Calculated properties

Formula, Symmetry, System, Theory, Average volume per atom [Å3/atom], observed
trigonal NiCuAl₃ intermetallic, "P3m1, #156", -, PBEsol, 13.9, -
hexagonal Mn₃Sn intermetallic, "P6₃/mmc, #194", -, PBE, 14.3, volume = 15.77 Å³/atom (diffraction)
Sr24P13N35, Cm, -, HSE06, 14.7, -
orthorhombic TiWNi₂Ir₄ intermetallic, "Amm2, #38", -, r2SCAN, 13.5, -
UO3, P4/mbm, -, r2SCAN, 18.2, UO3 (Pm-3m): volume = 17.82 Å³/atom (diffraction)
hexagonal titanium palladium aluminum silicide (Ti₃Pd₃AlSi₂), "P-62m, #189", -, r2SCAN, 15.0, -
UOs2Si2, I4/mmm, no spin, r2SCAN, 16.3, -
vacancy-ordered double perovskite Cs2PdBr6, Fm-3m, -, rev-vdW-DF2, 33.0, -